Computed values

Fe2NbPdTi2 in I4/mmm, #139 | DFT (PBEsol) | electronic density of states near the Fermi level (within about 0.4 eV) 0.794 states/eV per atom | modulus of rigidity (Hill average) 80.81 GPa | modulus of elasticity (Hill average) 214.1 GPa | maximum zone-centre vibrational frequency of the computational cell 335.6 cm⁻¹ | ΔE_mix vs. P4/mmm Ti3Fe2Pd and P4/mmm Nb3Fe2Pd -9.799 meV atom⁻¹ | Poisson's ratio from the Hill-averaged bulk and shear moduli 0.324
Ti4WZn3 in P4/mmm, #123 | PET-OMat-S (machine-learned potential) | stiffness matrix element C44 70.05 GPa | Poisson's ratio from the Hill-averaged bulk and shear moduli 0.316 | polycrystalline longitudinal sound velocity 4.968 km s⁻¹ | transverse elastic wave velocity in the polycrystal 2.576 km s⁻¹ | Debye characteristic temperature from elastic data 341.9 K
monoclinic Ba2BiO6Ta, +2% strain along [001], no Poisson relaxation | r2SCAN meta-GGA | calculated Eg 2.79 eV [measured: Ba2BiO6Ta (R-3): band gap = 3.2 eV (film, 40 nm, optical absorption)]
Al3LaPt in I4mm, #107 | DFT-LDA | electronic density of states near the Fermi level (within about 0.2 eV) 0.518 states/eV per atom
GaHf2N in P63/mmc, #194, uniaxial strain ε = +0.5% along [1-100] | WC | electronic density of states near the Fermi level (within about 0.2 eV) 0.302 states/eV per atom
Mo4TaW in C2/m, #12 | vdW-DF2 | V/N 17.2 Å3/atom
CaLaO6SrTa in Cm, #8 | HSE06+BSE (remark: doubtful) | Eb^exc of the direct-exciton ground state 0.693 eV | n at 589 nm including e–h interaction 2.137
Mg3ZnO4 in P3m1, +1% uniaxial strain along [0001] | HSE06 hybrid DFT | calculated Eg 3.70 eV